Simulation summary

EuK2Se5Si [P2_1/c]
functional: PBE0
formation enthalpy: -1.23 eV per atom

hexagonal Laves phase Os2Y
functional: r2SCANh
local spin moment on Os: 0.26 Bohr magnetons

Hg3AsS4Cl [P63mc]
functional: rev-vdW-DF2
formation enthalpy: -0.27 eV per atom

Ca10Ge16B6O51 [Pba2]
functional: optB88-vdW
calculated electronic band gap: 2.91 eV

half-Heusler CoSbZr
functional: BLYP
bulk modulus: 119 GPa
experiment: bulk modulus 135 GPa

CrBr3 [R-3]
functional: B3LYP
remark: it relaxed far from the starting structure; the highest of several in any direction
LO phonon frequency at Γ: 301 cm⁻¹

RbTiO(AsO4) [Pna21]
functional: r2SCAN+D3
static k value: 19.3

Cs2I6Sn double perovskite
functional: DFT-PBEsol
unit-cell parameter a: 11.552 Å
experiment: a = 11.628 Å (cubic, powder, 298 K, XRD Rietveld refinement)

CsYZnSe3 [Cmcm]
functional: PBE0
unit-cell parameter a: 4.165 Å
cell parameter along the b axis: 16.147 Å
cell parameter along the c axis: 10.991 Å
experiment: a = 4.141, b = 15.815, c = 10.928 Å (153 K, diffraction, on the paper's own axes)

P2S6Zn2 [C2/m], on the r2SCAN+rVV10 structure
functional: DFT-HSE06
calculated electronic band gap: 3.20 eV
experiment: optical gap 3.4 eV

grossular (Al2Ca3O12Si3)
functional: vdW-DF-cx
unit-cell parameter a: 11.861 Å
experiment: a = 11.851 Å (diffraction)

cubic perovskite BaIrO3
functional: DFT-HSE06
local spin moment on Ir: 0.46 Bohr magnetons

thallium copper tin sulfide (Tl2Cu2SnS4) [Ibam]
functional: PBE+D3
remark: D3 may have made this false
mean atomic volume: 23.6 Å³/atom
experiment: volume 22.58 Å³/atom (175 K, diffraction)

Eu2Ge2OS6Zn [P-42_1m]
functional: DFT (LDA)
formation enthalpy: -1.32 eV per atom

Sc2Co [I4/mcm]
functional: vdW-DF2
magnetic moment: 0.00 μ_B/atom

rock-salt SeSr [Fm-3m]
functional: HSEsol
calculated electronic band gap: 2.93 eV
experiment: band gap 3.81 eV (NaCl type, single crystal, 2 K, indirect, X conduction band to Γ valence band)

orthorhombic CaGeO3 perovskite
functional: HSEsol
rigidity modulus μ of the isotropic aggregate: 122 GPa
isotropic modulus of elasticity E: 309 GPa
ν_iso: 0.260
elastic stiffness constant C11: 363 GPa
elastic stiffness constant C12: 138 GPa
elastic stiffness constant C13: 125 GPa
experiment: shear modulus 109 GPa (perovskite, isotropic aggregate)

intermetallic HoPt3 [Pm-3m]
functional: DFT-PBEsol
unit-cell parameter a: 4.046 Å
experiment: a = 4.058 Å (ordered Cu3Au type)

B2 GaNi
functional: r2SCAN+rVV10
cohesive energy: 4.35 eV per atom

β-O3U [P2_1]
functional: HSE06+D3
remark: it relaxed far from the starting structure
formation enthalpy: -3.07 eV per atom
experiment: formation enthalpy -1220 kJ/mol, or -3.161 eV/atom (β)

GeMnP2 chalcopyrite
functional: OFR2
calculated Eg (direct): 0.88 eV

α-Si3Ta5 [I4/mcm]
functional: B3LYP
mean atomic volume: 16.2 Å³/atom
experiment: volume 15.76 Å³/atom (diffraction)

cubic BAs [F-43m]
functional: DFT (LDA)
elastic stiffness constant C33: 290 GPa
elastic stiffness constant C44: 156 GPa
elastic stiffness constant C66: 156 GPa
experiment: C44 149 GPa (zinc blende, single crystal, 300 K, picosecond ultrasonics with literature bulk modulus)

Cl4OW [I4]
functional: B3LYP
remark: it relaxed far from the starting structure
formation enthalpy: -1.32 eV per atom
experiment: formation enthalpy -671.11 kJ/mol (single crystal, 298.15 K, solution calorimetry)